Computed values

Task: estimate the r2SCAN meta-GGA result for Al₂LuO₆Y (space group P3̄m1) (uniaxially strained by +2% along [11̄00]).
Answer: volume 11.6 Å³ per atom

Task: estimate the DFT-LDA result for Ga₆K (space group Pm3̄m).
Answer: volume 29.9 Å³ per atom

In the lab, C14H14N4O4 (P-1) shows a volume of 9.93 Å³/atom (298 K, diffraction).
Q: What does HSE06+D3 give for C₁₄H₁₄N₄O₄ (space group P1̄)?
A: The volume is 9.4 Å³ per atom.

Experimentally, C18H16Cl2N4O2S2 (P-1) has a volume of 11.07 Å³/atom (300 K, diffraction).
Q: What does MACE-MPA-0+D3(BJ) (machine-learned potential) give for C₁₈H₁₆Cl₂N₄O₂S₂ (space group P1̄) (remark: doubtful: it relaxed to a cell whose proportions differ from the given one's by over 8%)?
A: The volume is 11.4 Å³ per atom.

Q: What does DFT (PBEsol) give for Ag3In2 (space group P-3m1)?
A: The volume is 20.5 Å³ per atom.

Task: estimate the DFT (PBEsol) result for Ag₂CaLi₂P₂ (space group R3̄m).
Answer: volume 16.8 Å³ per atom

Q: What does DFT (PBEsol) give for Lu2Cu2SrPbS6 (space group Amm2)?
A: The volume is 20.2 Å³ per atom.

Q: What does DFT-LDA give for LaIrGaSi (space group Cmcm)?
A: The volume is 19.5 Å³ per atom.

Measurements on unstrained GeMgO3 (C2/c) find a volume of 10.88 Å³/atom (293 K, diffraction).
Task: estimate the rev-vdW-DF2 result for GeMgO₃ (space group P2₁/m) (uniaxially strained by -1.5% along [010]).
Answer: volume 12.1 Å³ per atom

Task: estimate the r2SCAN meta-GGA result for Cd₆MgS₈Zn (space group P4̄2m) (at 4 GPa).
Answer: volume 22.9 Å³ per atom

Q: What does MACE-MPA-0 (machine-learned potential) give for AlEu₂Zn₇ (space group P4̄m2)?
A: The volume is 20.0 Å³ per atom.

Measurements on C12H4Cl4S4 (P21/c) find a volume of 14.94 Å³/atom (123 K, diffraction).
Task: estimate the HSE06+D3(BJ) result for C₁₂H₄Cl₄S₄ (space group P2₁/c).
Answer: volume 14.7 Å³ per atom